Computed values

Task: estimate the HSE result for Cu2ZnGeTeS3 (space group #8).
Answer: volume 21 Å³/atom

Q: What does r²SCAN give for Ir2PtNi (space group #119) (+0.75% biaxial strain in the (001) plane)?
A: The volume is 14 Å³/atom.

Q: What does HSE give for Ca2RhCuGa (space group #44) (at 0.5 GPa)?
A: The volume is 21 Å³/atom.

Task: estimate the r²SCAN+rVV10 result for TaNbAsP (space group #8).
Answer: volume 17 Å³/atom

Q: What does GGA-PBEsol give for Mn2Fe4Al3In3 (space group #139)?
A: The volume is 14 Å³/atom.

Q: What does DFT-LDA give for Al4AsBi3 (space group #25)?
A: The volume is 29 Å³/atom.

Q: What does GGA-PBEsol give for Cs2KAgF6 (space group #225)?
A: The volume is 19 Å³/atom.
Experimentally, it has a volume of 19.31 Å³/atom (diffraction).

Q: What does OFR2 give for Y2TaVO8 (space group #119)?
A: The volume is 14 Å³/atom.

Q: What does PET-OMAD-S (machine-learned potential) give for KSnSb (space group #156)?
A: The volume is 35 Å³/atom.
As measured, KSnSb (P63mc) has a volume of 35.89 Å³/atom (diffraction).

Task: estimate the GGA-PBEsol result for Li2CdPbO4 (space group I-42m).
Answer: volume 13 Å³/atom

Task: estimate the PET-MAD-S 1.6 (machine-learned potential) result for HfZrTi2Si2 (space group #8).
Answer: volume 17 Å³/atom

Q: What does GGA-PBEsol give for RbBaSb (space group #129)?
A: The volume is 49 Å³/atom.

Q: What does r²SCAN give for AgAl (space group Pmma)?
A: The volume is 16 Å³/atom.
When AgAl (R-3m) is measured, the volume is 17.18 Å³/atom (diffraction).

Q: What does PET-MAD-S 1.6+D3(BJ) (machine-learned potential) give for TePCl (space group P3m1)?
A: The volume is 25 Å³/atom.

Task: estimate the r²SCAN+D3(BJ) result for SnBr2I2 (space group #15) (at 4.5 GPa).
Answer: volume 32 Å³/atom

Task: estimate the r²SCAN result for CsCl-type CsI (space group #221).
Answer: volume 49 Å³/atom
Experiment gives CsI (Pm-3m) a volume of 47.62 Å³/atom (diffraction).

Q: What does BEEF-vdW give for Ca4BiS2Br (space group #139)?
A: The volume is 28 Å³/atom.

Task: estimate the GGA-PBEsol result for CaMgAu2Al (space group #22).
Answer: volume 21 Å³/atom

Task: estimate the MS0 result for TaGa (space group #63).
Answer: volume 16 Å³/atom

Task: estimate the SevenNet-l3i5 (machine-learned potential) result for CaTiF6 (space group #225) (+1% uniaxial strain along [110]).
Answer: volume 18 Å³/atom
Measurements on unstrained CaTiF6 (R-3m) find a volume of 16.99 Å³/atom (diffraction).

Q: What does r²SCAN give for 10H-SiC (space group #156) (+1% biaxial strain in the (10-10) plane)?
A: The volume is 11 Å³/atom.
Experimentally, unstrained SiC (P3m1) has a volume of 10.34 Å³/atom (diffraction).

Task: estimate the AM05 result for Ba2STe (space group #160).
Answer: volume 37 Å³/atom

Task: estimate the r²SCAN result for K2Tl3InBr6 (space group #5) (+0.5% biaxial strain in the (001) plane).
Answer: volume 37 Å³/atom

Q: What does GGA-PBEsol give for cubic InN (+1% uniaxial strain along [110])?
A: The volume is 15 Å³/atom.
As measured, unstrained InN (P63mc) has a volume of 15.39 Å³/atom (diffraction).

Task: estimate the r²SCAN result for ZnCuSn2P3Sb (space group P1).
Answer: volume 24 Å³/atom

Q: What does GGA-PBEsol give for HP-Bi2O3 (space group P31c) (-1.6% biaxial strain in the (10-10) plane)?
A: The volume is 15 Å³/atom.
In experiments on unstrained Bi2O3 (P-421c), the volume is 16.91 Å³/atom (diffraction).

Task: estimate the r²SCAN result for W7Ir (space group #12).
Answer: volume 16 Å³/atom

Q: What does r²SCAN give for Ni8Sn (space group #139) (-1.5% biaxial strain in the (001) plane)?
A: The volume is 11 Å³/atom.

Task: estimate the PET-MAD-S 1.6 (machine-learned potential) result for Ge4SeTe3 (space group Cmmm).
Answer: volume 26 Å³/atom

Task: estimate the MACE-MPA-0 (machine-learned potential) result for Nb4WMo (space group #164).
Answer: volume 17 Å³/atom

Q: What does GGA-PBEsol give for Ru3PtCu2Al6 (space group #107)?
A: The volume is 13 Å³/atom.

Q: What does r²SCAN give for MgCdHg2S4 (space group #8)?
A: The volume is 25 Å³/atom.